rigid-ion Morse (force field) run on MgZn3O4 (space group No. 7) finished: average volume per atom = 11.7 Å³/atom
DFT (LDA) run on W3Re (space group Immm), +4.5% uniaxial strain along [001], other dimensions held finished: computed E_gap = 0.00 eV; vs expt.: unstrained W3Re (A15, Pm-3n): band gap 0 eV (a metal, no gap)
DFT-PBE run on SnC (space group No. 160), -0.75% isotropic strain within the (0001) plane finished: lattice parameter a = 3.568 Å, cell parameter along the c axis = 44.18 Å, density = 6.686 g/cm³, nearest-neighbor distance averaged over all atoms = 2.190 Å, shortest center-to-vertex distance in the C coordination polyhedron = 2.189 Å, largest C–ligand distance in the first coordination shell = 2.205 Å
GW (G0W0@PBE) run on rutile SnO2 (space group P42/mnm), -1.2% biaxial strain in the (110) plane finished: computed Eg^dir = 2.712 eV; vs expt.: unstrained SnO2 (P42/mnm): band gap 3.6 eV (300 K, optical)
LAK run on NaLaBi (space group No. 139) finished: density of states within about 0.2 eV of the Fermi energy = 0.475 states/eV per atom
optB88-vdW run on Ag (space group No. 225) finished: incompressibility = 104 GPa; vs expt.: bulk modulus 100.7 GPa (298 K, isothermal)
DFT-PBEsol run on NaSbO2 (space group P4mm), +1% biaxial strain in the (110) plane finished: nearest-neighbor distance averaged over all atoms = 2.144 Å, shortest center-to-vertex distance in the Sb coordination polyhedron = 2.096 Å, largest Sb–ligand distance in the first coordination shell = 2.096 Å, (110) out-of-plane strain = -0.211 %
DFT-PBE run on BaSrHf2O6 (space group P4/mmm), at 3 GPa finished: lattice parameter a = 5.863 Å, cell parameter along the c axis = 4.143 Å, density = 7.903 g/cm³, nearest-neighbor distance averaged over all atoms = 2.242 Å, mean distance between the hafnium site and the 6 closest atoms = 2.073 Å
DFT-PBE run on PtNiSi (space group No. 216), at p = 5 GPa finished: frequency of the lowest Γ-point optical mode (negative values denote imaginary frequencies) = 190.9 cm^-1
DFT-PBE run on KLiAu2S2 (space group No. 38), +1.6% isotropic strain within the (001) plane finished: frequency of the lowest Γ-point optical mode (negative values denote imaginary frequencies) = -190.4 cm^-1
rev-vdW-DF2 run on Ge2SiC (space group No. 156), at p = 0.5 GPa finished: density of states within about 0.2 eV of the Fermi energy = 0.419 states/eV per atom, average Fermi velocity = 6.138 10⁵ m/s
PET-OMat-S (machine-learned potential) run on Mg2HgTe3 (space group No. 119) finished: incompressibility = 34 GPa
SevenNet-l3i5 (machine-learned potential) run on CaF2-type NiSi2 finished: Hill shear modulus = 17.16 GPa, modulus of elasticity (Hill average) = 49.65 GPa, elastic modulus C11 = 169.9 GPa, elastic modulus C12 = 147.7 GPa, elastic modulus C44 = 22.98 GPa, Poisson's ratio (Voigt–Reuss–Hill average) = 0.447
DFT-PBEsol run on Ga2Al3NAs4 (space group No. 119) finished: ΔHf = -0.40 eV per atom
PET-OMAD-S (machine-learned potential) run on wurtzite InSb finished: Hill shear modulus = 19.20 GPa, modulus of elasticity (Hill average) = 50.46 GPa, elastic modulus C11 = 70.97 GPa, elastic modulus C12 = 34.06 GPa, elastic modulus C13 = 28.76 GPa, elastic modulus C33 = 82.62 GPa; vs expt.: InSb (F-43m): shear modulus 22.1 GPa (isotropic average of measured elastic constants); InSb (zincblende, F-43m): Young's modulus 61.9 GPa (isotropic polycrystal average)
DFT-HSE06 run on TiGe2O6 (space group No. 21), at p = 7.5 GPa finished: computed E_gap = 6.10 eV
DFT-r2SCAN run on Sb2Te3, sheet, +1% biaxial strain in its plane finished: computed E_gap = 0.79 eV
PBEsol0 run on Mo2Se3Te (space group No. 156), +1.6% isotropic strain within the (0001) plane finished: computed E_gap = 1.60 eV; vs expt.: Mo2Se3Te (alloy, P63/mmc): optical gap 1.42 eV (1 layer, photoluminescence peak)
HSE06@PBE run on AlB3N4 (space group No. 215) finished: computed Eg^dir = 4.989 eV
DFT-PBEsol run on Ba2ZrTiO6 (space group No. 225) (remark: without LO-TO splitting) finished: highest optical phonon frequency at Γ = 771 cm^-1
DFT-PBE run on ScInO3 (space group No. 161) finished: hole effective mass (harmonic mean over directions) = 1.806 m₀
DFT-PBE run on CoAgBi4 (space group No. 14) finished: density of states within about 0.4 eV of the Fermi energy = 0.667 states/eV per atom
DFT-r2SCAN run on AgGaTe2 (space group No. 122) finished: average volume per atom = 30.6 Å³/atom; vs expt.: volume 29.51 Å³/atom (diffraction)
DFT-PBE run on Cu2NCl (space group No. 156) finished: magnetic moment per atom = 0.15 μ_B/atom
DFT-r2SCAN run on Pb4Bi2PN (space group No. 38) finished: density of states within about 0.2 eV of the Fermi energy = 0.470 states/eV per atom
DFT-PBE run on Ge3Si3N8 (space group C2), -1% biaxial strain in the (010) plane finished: computed E_gap = 2.82 eV
DFT-PBE run on B2 CoGa finished: density of states within about 0.2 eV of the Fermi energy = 0.631 states/eV per atom, average Fermi velocity = 2.652 10⁵ m/s, direction-averaged ωp = 4.072 eV, bulk resistivity × MFP, directional mean = 14.36 10⁻¹⁶ Ω m²
DFT-PBEsol run on YInGa2O6 (space group P-3m1), +1.5% biaxial strain in the (0001) plane finished: average volume per atom = 12.1 Å³/atom
PBE+U run on LiMn3Co2O8 (space group Cm) finished: largest local magnetic moment (spin contribution) = 3.860 Bohr magnetons
DFT-HSE06 run on Bi2Te3 (space group R-3m) finished: computed Eg^dir = 0.562 eV; vs expt.: smallest direct gap 0.18 eV
DFT (LDA) run on Hf4S7Se (space group P3m1), -2.25% biaxial strain in the (0001) plane finished: hole effective mass (harmonic mean over directions) = 0.295 m₀
DFT (LDA) run on AlCl3 (space group No. 12) finished: hole effective mass (harmonic mean over directions) = 1.524 m₀